Calculated properties

When the (111) surface of face-centered cubic Ru (6.5 Å film) is calculated with GGA-PBE, the density of states within about 0.2 eV of the Fermi level is 0.952 states/eV per atom.

We ran GGA-PBE on the (110) surface of Ni1 Ru1 [P4/mmm, tetragonal] (16.5 Å film) and found that its density of states within about 0.2 eV of the Fermi level is 1.535 states/eV per atom.

When a film with its surfaces parallel to the (111) planes of W (about 7 Å thick, with Fe for the outermost W) is calculated with DFT-LDA, the density of states within about 0.2 eV of the Fermi level is 1.093 states/eV per atom, the spin polarisation near the Fermi level is -17.49 % and the largest spin moment on one atom is 2.112 μB.

When the (100) surface of white tin (Sn) (11.6 Å film) is calculated with DFT-LDA, the density of states within about 0.2 eV of the Fermi level is 0.546 states/eV per atom.

We ran r²SCAN on a film with its surfaces parallel to the (10-10) planes of Pd (about 14 Å thick, with Ag for the outermost Pd) and found that its density of states within about 0.2 eV of the Fermi level is 1.760 states/eV per atom.

We ran GGA-PBE on the (100) surface of Co1 Fe1 [Cmmm, orthorhombic] (6.9 Å film) and found that its density of states within about 0.2 eV of the Fermi level is 1.040 states/eV per atom, its spin polarisation near the Fermi level is -76.60 % and its largest spin moment on one atom is 2.858 μB.

When MnReGe2 [P21] is calculated with GGA-PBEsol, the density of states within about 0.2 eV of the Fermi level is 0.583 states/eV per atom, the spin polarisation near the Fermi level is -40.64 % and the largest spin moment on one atom is 1.825 μB.

When a film with its surfaces parallel to the (10-10) planes of Cr1 Te1 (about 10 Å thick, with S for the outermost Te) is calculated with DFT-LDA, the density of states within about 0.2 eV of the Fermi level is 0.721 states/eV per atom, the spin polarisation near the Fermi level is 35.80 % and the largest spin moment on one atom is 3.623 μB.

We ran r²SCAN on the (001) surface of C3 Ti2 V1 [Immm, orthorhombic] (9.0 Å film) and found that its density of states within about 0.2 eV of the Fermi level is 0.399 states/eV per atom.

When the (11-20) surface of C2 Mo1 Si1 [R3m, rhombohedral] (9.3 Å film) is calculated with GGA-PBEsol, the density of states within about 0.2 eV of the Fermi level is 0.463 states/eV per atom.

We ran GGA-PBEsol on the (010) surface of ordered TiGe0.5Si1.5 [P2/c, monoclinic] (8.3 Å film) and found that its density of states within about 0.2 eV of the Fermi level is 0.563 states/eV per atom.

We ran RPBE on Hf1 N1 Ti1 [Cmmm, orthorhombic] and found that its density of states within about 0.2 eV of the Fermi level is 0.449 states/eV per atom.

When C1 Co2 [Pnnm, orthorhombic] is calculated with DFT-LDA, the density of states within about 0.2 eV of the Fermi level is 0.935 states/eV per atom.

We ran GGA-PBE on the (110) surface of Cu1 Ni1 Zn2 [P4/mmm, tetragonal] (5.8 Å film) and found that its density of states within about 0.2 eV of the Fermi level is 0.512 states/eV per atom.

When the (110) surface of Au1 V1 Zn2 [P4/mmm, tetragonal] (5.8 Å film) is calculated with GGA-PBEsol, the density of states within about 0.2 eV of the Fermi level is 0.594 states/eV per atom.

We ran r²SCAN on CuAl2-type FeGe2 (remark: not the ground state) and found that its density of states within about 0.2 eV of the Fermi level is 0.362 states/eV per atom, its spin polarisation near the Fermi level is -3.72 % and its largest spin moment on one atom is 1.699 μB. In experiments on FeGe2 (I4/mcm), the ordered moment is 1.2 μB (for Fe).

We ran GGA-PBE on Ga1 In1 N1 Sb1 [P3m1, trigonal] and found that its density of states within about 0.2 eV of the Fermi level is 0.202 states/eV per atom.

When a film with its surfaces parallel to the (001) planes of Ag1 Mg2 (about 10 Å thick, with Cd for the outermost Mg) is calculated with PBE+D4 (remark: doubtful), the density of states within about 0.2 eV of the Fermi level is 0.375 states/eV per atom.

We ran GGA-PBEsol on the (11-20) surface of ThAg2 [P6/mmm] (12.0 Å film) and found that its density of states within about 0.2 eV of the Fermi level is 1.014 states/eV per atom.

We ran GGA-PBEsol on the (100) surface of Ni1 Pd1 Si2 [P21, monoclinic] (13.5 Å film) and found that its density of states within about 0.2 eV of the Fermi level is 0.350 states/eV per atom.

When the (110) surface of Cu1 Sn4 [Ccce, orthorhombic] (11.1 Å film) is calculated with DFT-LDA, the density of states within about 0.2 eV of the Fermi level is 0.463 states/eV per atom.

We ran GGA-PBE on a film with its surfaces parallel to the (100) planes of ordered Hf0.5Zr0.5Si (about 11 Å thick (on the ordered crystal's own axes), with Ti for the outermost Zr) and found that its density of states within about 0.2 eV of the Fermi level is 0.577 states/eV per atom.

We ran DFT-LDA on a film with its surfaces parallel to the (111) planes of In1 Sc3 (about 8 Å thick, with Cd for the outermost In) and found that its density of states within about 0.2 eV of the Fermi level is 1.722 states/eV per atom.

When the (10-10) surface of Pb1 Sc2 [P63/mmc, hexagonal] (13.3 Å film) is calculated with DFT-LDA, the density of states within about 0.2 eV of the Fermi level is 1.607 states/eV per atom.

We ran r²SCAN on a film with its surfaces parallel to the (010) planes of Al2 Ba3 Si2 (about 10 Å thick, with Ca for the outermost Ba) and found that its density of states within about 0.2 eV of the Fermi level is 0.589 states/eV per atom.

We ran PBE+D3 on a film with its surfaces parallel to the (111) planes of Au1 Cu3 (about 11 Å thick) and found that its density of states within about 0.2 eV of the Fermi level is 0.362 states/eV per atom.

We ran GGA-PBE on the (010) surface of Hf4CN [Cmmm] (7.6 Å film) and found that its density of states within about 0.2 eV of the Fermi level is 0.837 states/eV per atom.

When the (10-10) surface of Ag3In [P-3m1] (10.4 Å film) is calculated with DFT-LDA, the density of states within about 0.2 eV of the Fermi level is 0.292 states/eV per atom.

We ran GGA-PBEsol on the (11-20) surface of N2 Ta1 W1 [P-6m2, hexagonal] (5.8 Å film) and found that its density of states within about 0.2 eV of the Fermi level is 0.531 states/eV per atom.

We ran GGA-PBEsol on rock-salt HfN [Fm-3m] and found that its density of states within about 0.2 eV of the Fermi level is 0.310 states/eV per atom and its mean Fermi velocity is 10.74 10⁵ m/s.

We ran GGA-PBEsol on Al1 N2 W1 [P3m1, trigonal] and found that its density of states within about 0.2 eV of the Fermi level is 0.664 states/eV per atom, its mean Fermi velocity is 2.457 10⁵ m/s, its shear modulus (Hill average) is 103.0 GPa, its Young's modulus (Hill average) is 272.3 GPa, its elastic constant C11 is 389.0 GPa and its elastic constant C12 is 159.8 GPa.

When the (10-10) surface of Cu5 Zn1 [P-3m1, trigonal] (4.4 Å film) is calculated with BLYP (remark: doubtful), the density of states within about 0.2 eV of the Fermi level is 0.366 states/eV per atom.